compound, space group, system, method, remark, result, measured
CrRbSe2, No. 164, "(11-20) surface plane, 7.6 Å thick film", PBEsol, -, electron affinity (EA) 3.03 eV, -
AgZr3, No. 223, "Pd-for-Ag substitution (Pd_Ag), x_Pd = 12.5%", r2SCAN, -, N(E) within ~0.4 eV of EF 1.080 states/eV per atom, -
ordered Ba2.5Ca0.5Mg2, No. 123, "(101) surface plane, 16.7 Å thick film", HSE06, doubtful: it includes the strain energy of another functional's geometry, specific surface energy 0.48 J/m^2, -
Al2AgTe4, No. 111, "neutral N in an interstitial position (N_i), 28-atom supercell, elemental reference states", WC, doubtful: it includes the strain energy of another functional's geometry, formation energy E_f 0.55 eV, -
Ag6Au2Sb, No. 71, "(010) surface plane, 17.4 Å thick film", r2SCAN, -, specific surface energy 0.92 J/m^2, -
ordered Mg0.875Zn0.125O, No. 8, "F-for-O substitution (F_O) (site 3 of 8), sublattice concentration 1/32", r2SCAN+D3(BJ), doubtful: it includes the strain energy of another functional's geometry, substitution energy E_sub 1.19 eV, -
Hf2Al, P63/mmc, -, r2SCAN, -, E_form -0.31 eV atom⁻¹, -
Ga3AgCa2Ge4, No. 115, "Cu-for-Ag substitution (Cu_Ag), x_Cu = 25%", LDA, -, N(E) within ~0.4 eV of EF 0.303 states/eV per atom, -
TeSe2, No. 12, "ultrathin sheet, 3-layer", r2SCAN+rVV10, -, computed Eg 0.87 eV, -
Pb3S2Br2, No. 12, -, PBEsol, -, E_form -0.75 eV atom⁻¹, -
Cd2HgO3, R-3m, "Bi substituting for Cd, 1 in 8", PBEsol+D3(BJ), -, computed largest energy gap near the Fermi level 0.546 eV; computed energy gap between occupied and unoccupied states 0.000 eV, -
B2 thorium monoselenide, -, "(110) surface plane, 15.3 Å thick film", TASK, -, N(E) within ~0.2 eV of EF 0.587 states/eV per atom, -
In2Zn2S5, No. 160, -, BEEF-vdW, -, volume per atom 23.2 Å3/atom, volume = 22.00 Å³/atom (diffraction)
UAuCu4, F-43m, -, HSE06, "not the ground state; doubtful: the cells may be in different spin or electronic states, so their differences needn't come from the stated change", N(E) within ~0.4 eV of EF 0.737 states/eV per atom; degree of spin polarisation around EF 52.39 %; highest spin magnetic moment among all atomic sites 1.789 μB, -
Ni6Ir2Mn, No. 2, -, PBEsol+DMFT, not the ground state, max. long-lived d moment (PM state) 3.260 μB; largest instantaneous d-electron local moment 3.489 μB, -
Pd3As, No. 1, "Si-for-As substitution (Si_As), sublattice concentration 1/8", r2SCAN, -, N(E) within ~0.4 eV of EF 0.420 states/eV per atom, -